Computed values

We ran r2SCAN on K2GeF6 (P-3m1) (+0.5% uniaxial strain along [0001]) and found that its volume is 14.0 Å³/atom. In the lab, unstrained K2GeF6 (P-3m1) shows a volume of 14.13 Å³/atom (diffraction).
We ran PBE+D3(BJ) on zinc germanium nitride (ZnGeN2) (P-6m2) and found that its volume is 12.9 Å³/atom. When ZnGeN2 (Pna21) is measured, the volume is 11.40 Å³/atom (diffraction).
When CaHfO6Ru2 (R32) is calculated with SevenNet-l3i5 (machine-learned potential), the volume is 11.4 Å³/atom.
When VNbO4 (I-4m2) (+0.5% biaxial strain in the (100) plane) is calculated with PBEsol, the volume is 12.0 Å³/atom.